{"compound": "MgPd4Ag3", "space_group": "I4/mmm, No. 139", "method": "DFT-r2SCAN", "ε2 at 3 eV excluding the intraband (Drude) term": 9.8, "ε2 at 5 eV excluding the intraband (Drude) term": 4.5}
{"compound": "Bi12MnO20", "space_group": "C2", "method": "r2SCAN+U", "Bi 6s electron count per atom (filled states)": 1.7, "mean energy of the filled bismuth 6s states measured from the valence band edge [eV]": -9.11, "Bi 6p electron count per atom (filled states)": 1.4, "mean energy of the filled bismuth 6p states measured from the valence band edge [eV]": -4.32, "Mn 3d electron count per atom (filled states)": 4.9, "mean energy of the filled manganese 3d states measured from the valence band edge [eV]": -4.08}
{"compound": "Y2IrPd3Ge4", "space_group": "P4mm, No. 99", "method": "DFT-r2SCAN", "calculated band-gap energy (incl. SOC) [eV]": 0.00}
{"compound": "NiGaCrO4", "space_group": "P4122, No. 91", "method": "r2SCAN+U", "incompressibility [GPa]": 214}
{"compound": "MnCuAu", "space_group": "I4mm", "method": "r2SCAN + SOC", "magnetocrystalline anisotropy constant [MJ/m³]": -1.94, "magnetocrystalline anisotropy (MCA) [meV per magnetic atom]": -0.53, "magnetic polarization J (spin only) [T]": 1.08}
{"compound": "Rb2HfO2(OH)2", "space_group": "C2/m", "method": "DFT-HSE06", "calculated Eg [eV]": 5.49}
{"compound": "ordered Sn0.5Ge0.5", "space_group": "P63mc, No. 186", "method": "DFT-r2SCAN", "DOS(EF) (with SOC) [per eV per atom]": 0.01}
{"compound": "MgSi2B12", "space_group": "Pnma, No. 62", "method": "DFT-r2SCAN", "stiffness coefficient c11 [GPa]": 380, "stiffness coefficient c12 [GPa]": 57.4, "stiffness coefficient c13 [GPa]": 58.2, "stiffness coefficient c22 [GPa]": 375, "stiffness coefficient c23 [GPa]": 59.8, "stiffness coefficient c33 [GPa]": 454}
{"compound": "ordered Ga0.25Al0.75N", "space_group": "P-43m, No. 215", "method": "DFT-r2SCAN", "electronic band gap at the r2SCAN level without SOC [eV]": 4.00, "measured": "Ga0.25Al0.75N (alloy, wurtzite, P63mc): band gap 5.25 eV (film, 300 K, deep-UV photoluminescence)"}
{"compound": "SrCeCuSeS2", "space_group": "Cmcm", "method": "DFT-r2SCAN", "n-type DOS effective mass [m₀]": 1.1, "electron effective density of states (Nc) at 300 K [per cm³]": 2.9e+19, "energy offset of the next same-spin conduction band [eV]": 0.18, "effective hole mass for density of states calculations [m₀]": 34, "VB effective density of states at 300 K [per cm³]": 4.9e+21, "ΔE to next VB (same spin) [eV]": 0.00}
{"compound": "Cs3Sc2USe6", "space_group": "C2/m, No. 12", "method": "r2SCAN+rVV10", "closest Sc–Se contact distance [angstrom]": 2.76, "closest U–Se contact distance [angstrom]": 2.92, "closest Cs–Se contact distance [angstrom]": 3.47}
{"compound": "Y5BiSb4", "space_group": "R-3m, No. 166", "method": "r2SCAN+rVV10", "ΔEf [eV per atom]": -1.35}